Computed values

| crystal | space group | system | functional | remark | atomic volume [Å³/atom] | observed |
|---|---|---|---|---|---|---|
| Ca2WInO6 | Fm-3m | - | GGA-PBEsol | - | 13 | - |
| ZrPt2Se6 | C2/m | -2.4% biaxial strain in the (001) plane | r2SCAN+D3(BJ) | - | 22 | - |
| Y2TaCo2 | Immm | +1.5% biaxial strain in the (001) plane | SevenNet-0 (machine-learned potential) | - | 19 | - |
| CoPt3Ni2Si3 | Imm2 | +1% uniaxial strain along [001] | HISS | - | 13 | - |
| Ti3S5 | C2/c, #15 | - | WC | - | 18 | - |
| MgLa2MoO6 | R-3, #148 | - | SevenNet-l3i5 (machine-learned potential) | - | 13 | - |
| BaSb3 | P21/c | - | r2SCAN meta-GGA | - | 37 | - |
| C6H8F4Hg2N2 | P-1, #2 | - | rVV10 | - | 10 | - |
| ScAgV2O7 | C2 | -2.4% uniaxial strain along [100] | GGA-PBEsol | - | 13 | - |
| BeCdSeTe | P3m1, #156 | - | GGA-PBEsol | - | 25 | - |
| NbNi7 | P-6m2, #187 | - | GGA-PBEsol | - | 11 | - |
| NaLaPb2O6 | P4/mmm | - | GGA-PBEsol | - | 15 | - |
| C10H8Br2Cl2As2Pt | P-1, #2 | - | HSE06+D3(BJ) | - | 14 | - |
| OF2 | Fm-3m, #225 | - | r2SCAN+D3(BJ) | doubtful | 10 | - |
| Pt5Cu2Al7 | Cmmm, #65 | -0.8% biaxial strain in the (001) plane | r2SCAN meta-GGA | - | 14 | - |
| Co2RuNiCu3 | Amm2, #38 | - | r2SCAN meta-GGA | doubtful | 12 | - |
| PbTe | P6_3/mmc, #194 | started as wurtzite | DFT-LDA | - | 41 | PbTe (Fm-3m): volume 33.36 Å³/atom (120 K, diffraction) |
| Co3Ni2Si5 | C2/m, #12 | - | GGA-PBEsol | - | 11 | - |
| In4Ga3P3As4 | R3m | - | HSE06 hybrid DFT | - | 25 | - |
| Ta4C3P | R-3m, #166 | - | PET-MAD-S 1.6 (machine-learned potential) | - | 12 | - |
| TaSnSe2 | P6_3/mmc, #194 | - | HSE06 hybrid DFT | - | 23 | - |
| NiAl | P2_13, #198 | - | SevenNet-0 (machine-learned potential) | - | 12 | NiAl (Pm-3m): volume 11.96 Å³/atom (diffraction) |
| Ca2Ti2SnO8 | C2/m, #12 | +1.5% uniaxial strain along [001] | GGA-PBEsol | - | 13 | - |
| PbCrF6 | R-3m, #166 | - | r2SCAN meta-GGA | - | 13 | - |